| formula | space group | system | lab value | theory | remark | result |
|---|---|---|---|---|---|---|
| cubic zirconium carbide | - | neutral missing Zr atom (V_Zr), 32-atom supercell | - | PBEsol | - | average outward displacement of the defect's nearest neighbors 0.100 Å; largest displacement magnitude among host-lattice atoms 0.100 Å |
| zinc-blende ZnS | F-43m | (110) surface, 15.2 Å film | - | PBEsol | - | average nearest-neighbor distance ⟨d_NN⟩ 2.290 Å; film thickness (nucleus to nucleus) 13.56 Å; shortest interatomic distance d_min 2.246 Å |
| SnBiSbTe4 | - | two-dimensional crystal | - | PET-OMat-S (machine-learned potential) | - | E_form -0.22 eV/atom |
| β-gallium(II) sulfide | P6_3/mmc, No. 194 | two-dimensional crystal, layer count 1 | - | PBE | doubtful: it includes the strain energy of another functional's geometry | E_form -0.65 eV/atom |
| 2H-copper aluminum oxide | P6_3/mmc, No. 194 | (11-20)-oriented surface, 7.2 Å thick film | - | PBE | - | ionization potential 4.72 eV |
| WGeSi | I4mm, No. 107 | - | - | r2SCAN | - | average DOS within approximately ±0.4 eV of the Fermi level 0.156 states/eV per atom |
| rhenium monosilicide | P2_13, No. 198 | Cd atom occupying a Re lattice site (Cd_Re), 1 out of 16 | - | PBE | - | average DOS within approximately ±0.4 eV of the Fermi level 0.581 states/eV per atom |
| AlIn2GaN4 | P-42m | - | - | GFN1-xTB (tight binding) | - | transverse wave speed c_T in a polycrystalline solid 2.639 km s⁻¹; Debye temperature (elastic) 358.9 K |
| manganese phosphide | Pnma, No. 62 | - | volume 12.34 Å³/atom (diffraction) | CHGNet 0.3.0 (machine-learned potential) | - | mean atomic volume 11.9 A^3/atom |
| cubic nickel oxide | - | neutral missing O atom (V_O), 32-atom supercell | - | PBEsol | doubtful | average DOS within approximately ±0.4 eV of the Fermi level 1.050 states/eV per atom |
| CdSb-type zinc monoarsenide | - | (010)-oriented surface, 3.7 Å thick film | - | HSE06@PBE | - | ionization potential 5.11 eV |
| In2GaP2As | Imm2, No. 44 | (010)-oriented surface, 4.2 Å thick film | - | PBE | - | ionization potential 5.04 eV |
| HfTiN2Br2 | P2_1/m, No. 11 | - | - | optB88-vdW | - | mean atomic volume 19.9 A^3/atom |
| SnHgSeTe | Pm, No. 6 | As atom occupying a Se lattice site (As_Se) (next to 1 Hg and 5 Sn), 25% As doping, -1.6% biaxial strain in the (100) plane ({100} in the parent tetragonal cell) | - | rVV10 | - | unit-cell edge length a 4.366 Å; b lattice parameter 4.261 Å; c 12.33 Å; average bond length at the dopant site (6 nearest neighbors) 2.987 Å; relative change in volume per atom -1.200 % |
| IrRhZnGe | F-43m, No. 216 | - | - | PBE | - | average DOS within approximately ±0.2 eV of the Fermi level 0.454 states/eV per atom; average v_F 3.717 10⁵ m/s; arithmetic mean of the Voigt and Reuss shear moduli 44.08 GPa; E_Hill 123.2 GPa; elastic tensor component C11 237.4 GPa; elastic tensor component C12 180.8 GPa |
| C2/c ferrous metasilicate clinopyroxene | - | (001)-oriented surface, 7.5 Å thick film | - | PBE | - | maximum site-projected spin moment 3.430 Bohr magnetons |
| TiTaGe2 | Amm2, No. 38 | (010)-oriented surface, 9.1 Å thick film | - | PBE | - | surface energy γ 1.59 J/m2 |
| La4ZrSi2O12 | R-3 | - | - | r2SCAN | - | E_form -3.52 eV/atom |
| YInAl2N4 | R3m | (11-20) surface, 6.3 Å film | - | PET-MAD-S 1.6 (machine-learned potential) | - | surface energy γ 1.71 J/m2 |
| Lu3ScOs8 | P3m1, No. 156 | - | - | PET-OMat-S (machine-learned potential) | - | transverse wave speed c_T in a polycrystalline solid 1.888 km s⁻¹; Debye temperature (elastic) 244.6 K |
| CuAg2TaSe4 | P-42m, No. 111 | - | - | PBEsol | - | theoretical density 6.204 g cm⁻³; average nearest-neighbor distance ⟨d_NN⟩ 2.456 Å; unit-cell edge length a 6.046 Å; c 5.683 Å; average distance between Cu and its 4 nearest neighbours 2.395 Å; average distance between Ag and its 4 nearest neighbours 2.605 Å |
| Mg5In | P-62m, No. 189 | (10-10)-oriented surface, 19.2 Å thick film | - | PBE | - | average nearest-neighbor distance ⟨d_NN⟩ 3.145 Å; film thickness (nucleus to nucleus) 17.58 Å; shortest interatomic distance d_min 3.106 Å |
| SnSi5Ge2C4 | Pm | - | - | r2SCAN | - | E_form 0.34 eV/atom |
| GaAl2BP4 | Pmm2, No. 25 | Ge atom occupying a B lattice site (Ge_B), 1 out of 4 | - | r2SCAN | - | unit-cell edge length a 3.719 Å; b lattice parameter 3.769 Å; c 10.63 Å; average bond length at the dopant site (4 nearest neighbors) 2.427 Å; relative change in volume per atom 3.098 % |